{"compound": "tetragonal Y2SiS", "space_group": "I41/amd", "method": "r2SCAN", "unit-cell edge length a [angstrom]": 5.705, "unit-cell edge length c [angstrom]": 11.44, "density [g/cc]": 4.244, "mean nearest-neighbour (NN) spacing [angstrom]": 2.853, "mean separation ⟨d⟩ between silicon and its 6 closest neighbors [angstrom]": 2.856}
{"compound": "tetragonal MgHf4Zr5", "space_group": "P4/mmm", "method": "r2SCAN", "unit-cell edge length a [angstrom]": 3.175, "unit-cell edge length c [angstrom]": 22.73}
{"compound": "tetragonal Cd2SeTe", "space_group": "I-42d", "system": "substitutional sulfur on the tellurium site, substitution level 1/8", "method": "r2SCAN", "unit-cell edge length a [angstrom]": 6.311, "unit-cell edge length c [angstrom]": 12.57, "⟨d⟩ from the doped site to its 4 NNs [angstrom]": 2.596, "volume change per atom [%]": -2.013}
{"compound": "tetragonal MgTaPd6", "space_group": "P4/mmm", "method": "r2SCAN", "unit-cell edge length a [angstrom]": 3.943, "unit-cell edge length c [angstrom]": 7.816}
{"compound": "tetragonal LaYBi", "space_group": "P4/nmm", "method": "r2SCAN", "unit-cell edge length a [angstrom]": 4.677, "unit-cell edge length c [angstrom]": 8.991, "density [g/cc]": 7.376, "mean nearest-neighbour (NN) spacing [angstrom]": 3.350, "min. internuclear distance [angstrom]": 3.307}
{"compound": "LiNbO3-type ZnGeO3", "space_group": "R3c", "system": "Co substituting for Zn, 1 in 8", "method": "r2SCAN", "unit-cell edge length a [angstrom]": 5.018, "unit-cell edge length c [angstrom]": 13.05, "⟨d⟩ from the doped site to its 3 NNs [angstrom]": 2.003, "volume change per atom [%]": 0.080}
{"compound": "beta-KP2SbSe6", "space_group": "P21", "system": "Ca substituting for K, 1 in 4", "method": "r2SCAN", "unit-cell edge length a [angstrom]": 6.913, "b [angstrom]": 8.095, "unit-cell edge length c [angstrom]": 10.09, "⟨d⟩ from the doped site to its 13 NNs [angstrom]": 3.516, "volume change per atom [%]": -2.417}
{"compound": "CoTeI", "space_group": "Pmmn", "method": "r²SCAN+rVV10", "unit-cell edge length a [angstrom]": 3.772, "b [angstrom]": 5.052, "unit-cell edge length c [angstrom]": 8.275, "density [g/cc]": 6.602, "mean nearest-neighbour (NN) spacing [angstrom]": 2.549, "average interlayer distance d [angstrom]": 8.275}
{"compound": "BaAg2Sn2", "space_group": "I4/mmm", "method": "r2SCAN", "unit-cell edge length a [angstrom]": 4.844, "unit-cell edge length c [angstrom]": 11.52, "density [g/cc]": 7.255, "mean nearest-neighbour (NN) spacing [angstrom]": 2.996, "min. internuclear distance [angstrom]": 2.815, "experiment": "a = 4.81, c = 11.35 Å (single crystal, single-crystal X-ray diffraction), density 7.47 g/cm³ (ThCr2Si2 type, X-ray density, X-ray diffraction)"}
{"compound": "monoclinic Hg2Zn3Se3Te2", "space_group": "Cm", "method": "HSE06", "unit-cell edge length a [angstrom]": 14.20, "b [angstrom]": 4.277, "unit-cell edge length c [angstrom]": 10.51, "density [g/cc]": 6.520, "mean nearest-neighbour (NN) spacing [angstrom]": 2.551, "lattice angle β of the conventional cell [degrees]": 119.6}
{"compound": "orthorhombic Y3InS", "space_group": "Cmcm", "system": "substitutional selenium on the sulfur site, substitution level 1/6", "method": "r2SCAN", "unit-cell edge length a [angstrom]": 3.984, "b [angstrom]": 12.98, "unit-cell edge length c [angstrom]": 10.33, "⟨d⟩ from the doped site to its 6 NNs [angstrom]": 2.781, "volume change per atom [%]": 0.972}
{"compound": "tetragonal Mg5AgZn2", "space_group": "I4/mcm", "method": "r2SCAN", "remark": "doubtful: the k-mesh, or the interpolation on it, may be too coarse", "unit-cell edge length a [angstrom]": 7.053, "unit-cell edge length c [angstrom]": 12.47}
{"compound": "Hg14BiSe9Te6", "space_group": "Cm", "method": "r2SCAN", "unit-cell edge length a [angstrom]": 7.848, "b [angstrom]": 22.53, "unit-cell edge length c [angstrom]": 11.04}
{"compound": "2H-silver", "system": "tantalum at a substitutional site, substitution level 1/36", "method": "r2SCAN", "unit-cell edge length a [angstrom]": 2.904, "unit-cell edge length c [angstrom]": 4.750, "⟨d⟩ from the doped site to its 12 NNs [angstrom]": 2.889, "volume change per atom [%]": -0.044}
{"compound": "orthorhombic Fe7Co", "space_group": "Pmmm", "method": "r2SCAN", "unit-cell edge length a [angstrom]": 2.840, "b [angstrom]": 4.040, "unit-cell edge length c [angstrom]": 8.091}
{"compound": "orthorhombic Hf3N2O3", "space_group": "Cmc21", "system": "substitutional sulfur on the nitrogen site (3-fold site), substitution level 1/8", "method": "r2SCAN", "unit-cell edge length a [angstrom]": 3.925, "b [angstrom]": 10.74, "unit-cell edge length c [angstrom]": 10.81, "⟨d⟩ from the doped site to its 3 NNs [angstrom]": 2.486, "volume change per atom [%]": 1.671}
{"compound": "monoclinic HgGe2Se2Te", "space_group": "Cm", "method": "PBEsol", "unit-cell edge length a [angstrom]": 7.074, "b [angstrom]": 4.027, "unit-cell edge length c [angstrom]": 10.05, "density [g/cc]": 7.364, "mean nearest-neighbour (NN) spacing [angstrom]": 2.740, "mean separation ⟨d⟩ between mercury and its 6 closest neighbors [angstrom]": 3.039}
{"compound": "tetragonal MgRh4Zn2In", "space_group": "P4/mmm", "method": "r2SCAN", "unit-cell edge length a [angstrom]": 4.339, "unit-cell edge length c [angstrom]": 6.128}
{"compound": "monoclinic Ba3Pd7In2", "space_group": "C2/m", "method": "r2SCAN", "unit-cell edge length a [angstrom]": 10.14, "b [angstrom]": 5.853, "unit-cell edge length c [angstrom]": 9.473, "density [g/cc]": 8.759, "mean nearest-neighbour (NN) spacing [angstrom]": 2.875, "lattice angle β of the conventional cell [degrees]": 110.8}
{"compound": "tetragonal Y2Ni4ZnAs3", "space_group": "P-4m2", "method": "r2SCAN", "unit-cell edge length a [angstrom]": 3.997, "unit-cell edge length c [angstrom]": 9.730}
{"compound": "SiO2", "space_group": "C2/m", "system": "Al substituting for Si (site 2 of 3), 1 in 12", "method": "r2SCAN", "unit-cell edge length a [angstrom]": 10.63, "b [angstrom]": 15.13, "unit-cell edge length c [angstrom]": 8.997, "⟨d⟩ from the doped site to its 4 NNs [angstrom]": 1.724, "volume change per atom [%]": 2.508}
{"compound": "monoclinic Y2Pt6P", "space_group": "C2/m", "system": "substitutional sulfur on the phosphorus site, x_S = 25%", "method": "r2SCAN", "unit-cell edge length a [angstrom]": 9.672, "b [angstrom]": 5.582, "unit-cell edge length c [angstrom]": 6.040, "⟨d⟩ from the doped site to its 6 NNs [angstrom]": 2.459, "volume change per atom [%]": 0.355}
{"compound": "PdCu5", "space_group": "Cmmm", "system": "Ag substituting for Cu (site 1 of 3), 1 in 30", "method": "r2SCAN", "unit-cell edge length a [angstrom]": 3.727, "b [angstrom]": 10.64, "unit-cell edge length c [angstrom]": 3.701, "⟨d⟩ from the doped site to its 12 NNs [angstrom]": 2.657, "volume change per atom [%]": 1.366}
{"compound": "Fe2Co3Ni3", "space_group": "P-4m2", "system": "Mo substituting for Fe (next to 8 Co and 4 Ni), 1 in 8", "method": "PBEsol", "unit-cell edge length a [angstrom]": 3.512, "unit-cell edge length c [angstrom]": 6.913, "⟨d⟩ from the doped site to its 12 NNs [angstrom]": 2.494, "volume change per atom [%]": 0.738}